hauerite (MnS₂) (space group Pa3̄)
functional: revTPSS
average volume per atom: 17.9 A^3/atom
expt.: volume 18.76 Å³/atom (diffraction)

chalcopyrite CdP₂Si
functional: r2SCAN+rVV10
average volume per atom: 21.1 A^3/atom

CuAl2-type FeGe₂
functional: vdW-DF-cx
average volume per atom: 13.9 A^3/atom

Cs₂HgS₈Sn₃ (space group P2₁2₁2₁)
functional: optB88-vdW
average volume per atom: 30.6 A^3/atom
expt.: volume 30.25 Å³/atom (293 K, diffraction)

BaGa₂O₈Si₂ (space group C2/c)
functional: B3LYP
average volume per atom: 15.2 A^3/atom
expt.: volume 14.71 Å³/atom (diffraction)

skutterudite LaRu₄Sb₁₂
functional: r2SCAN+D3
average volume per atom: 23.6 A^3/atom

CuLaOS (space group P4/nmm)
functional: PBE
average volume per atom: 17.1 A^3/atom
expt.: volume 17.00 Å³/atom (diffraction)

Ni3V2O8 (space group Cmce)
functional: optB86b-vdW
average volume per atom: 10.5 A^3/atom
expt.: volume 10.65 Å³/atom (diffraction)